orthorhombic Al1 Y1 in No. 63 was studied in GGA-PBEsol, where its density of electronic states g(E) within roughly 0.2 eV on either side of the Fermi level equals 1.147 states/eV per atom and its average electron speed at the Fermi level equals 2.687 10⁵ m/s.
orthorhombic Ag4 Ba1 Ge2 Si2 Sr1 in No. 38 (+4.5% biaxial strain in (001), no Poisson relaxation) was studied in WC, where its density of electronic states g(E) within roughly 0.2 eV on either side of the Fermi level equals 0.360 states/eV per atom.
Within GGA-PBEsol, Ta2NbC2 in C2/c is found to have a density of electronic states g(E) within roughly 0.2 eV on either side of the Fermi level of 0.364 states/eV per atom, a GH of 148.8 GPa, an E_VRH of 374.5 GPa, a ν (Hill average) of 0.258, an aggregate compressional wave velocity VP of 6.047 km/s and a speed of sound (shear waves, polycrystal) of 3.452 km/s.
cubic Al1 Ir2 Nb1 in No. 225 was studied in GGA-PBEsol, where its density of electronic states g(E) within roughly 0.2 eV on either side of the Fermi level equals 1.434 states/eV per atom and its average electron speed at the Fermi level equals 2.305 10⁵ m/s.
Within rMS-RPBEl, tetragonal Ga1 Y3 in No. 123 is found to have a density of electronic states g(E) within roughly 0.2 eV on either side of the Fermi level of 1.098 states/eV per atom and an average electron speed at the Fermi level of 2.440 10⁵ m/s.
Within rVV10, rock-salt ZnS in Fm-3m is found to have a density of electronic states g(E) within roughly 0.2 eV on either side of the Fermi level of 0.289 states/eV per atom and an average electron speed at the Fermi level of 3.436 10⁵ m/s.
orthorhombic Ni2 Sc2 Si1 in No. 71 (under biaxial strain of -0.75% in the (001) plane) was studied in LDA, where its density of electronic states g(E) within roughly 0.2 eV on either side of the Fermi level equals 0.799 states/eV per atom, its strain energy per atom equals 1.465 meV/atom and its avg. in-plane stress (+ = tension) equals -2.045 GPa.
Within LDA, monoclinic C2 Fe1 N2 S2 in No. 12 (remark: not the ground state) is found to have a density of electronic states g(E) within roughly 0.2 eV on either side of the Fermi level of 0.634 states/eV per atom, a spin polarisation near the Fermi level of -75.69 % and a largest single-site spin moment (m_max) of 3.339 μB. In experiments on C2 Fe1 N2 S2 (C2/m), the ordered moment is 4.95 μB (for Fe, 10 K, neutron powder diffraction).
Within GGA-PBEsol, rhombohedral Mo3 Sb2 Ti3 in No. 155 is found to have a density of electronic states g(E) within roughly 0.2 eV on either side of the Fermi level of 0.625 states/eV per atom, a GH of 91.68 GPa, an E_VRH of 236.6 GPa, an elastic stiffness constant C11 of 307.6 GPa, an elastic stiffness constant C12 of 129.7 GPa and an elastic stiffness constant C13 of 130.4 GPa.
Within r²SCAN, trigonal F1 Mn1 S1 in No. 156 (remark: not the ground state) is found to have a density of electronic states g(E) within roughly 0.2 eV on either side of the Fermi level of 0.390 states/eV per atom, an average electron speed at the Fermi level of 2.498 10⁵ m/s, a spin polarisation near the Fermi level of 100 % and a largest single-site spin moment (m_max) of 3.952 μB.
trigonal Ca2 S3 Y1 in No. 164 was studied in HSE06, where its density of electronic states g(E) within roughly 0.2 eV on either side of the Fermi level equals 0.202 states/eV per atom, its GH equals 49.10 GPa, its E_VRH equals 120.0 GPa, its elastic stiffness constant C11 equals 134.7 GPa, its elastic stiffness constant C12 equals 35.37 GPa and its elastic stiffness constant C13 equals 45.86 GPa.
Within WC, cubic Y1 Zn5 in No. 216 is found to have a density of electronic states g(E) within roughly 0.2 eV on either side of the Fermi level of 0.386 states/eV per atom.
tetragonal Ag9 Li1 in No. 123 was studied in r²SCAN+SOC (remark: doubtful), where its density of electronic states g(E) within roughly 0.2 eV on either side of the Fermi level equals 0.243 states/eV per atom.
Within LDA, monoclinic Mo5 Ti1 in No. 12 is found to have a density of electronic states g(E) within roughly 0.2 eV on either side of the Fermi level of 0.562 states/eV per atom.
rhombohedral Ag4 Sb2 Sr1 in No. 166 (under uniaxial strain of +3% in the [11-20] direction) was studied in r²SCAN+SOC, where its density of electronic states g(E) within roughly 0.2 eV on either side of the Fermi level equals 0.110 states/eV per atom.
hexagonal C2 Hf1 Sc1 in No. 194 was studied in HISS, where its density of electronic states g(E) within roughly 0.2 eV on either side of the Fermi level equals 0.301 states/eV per atom.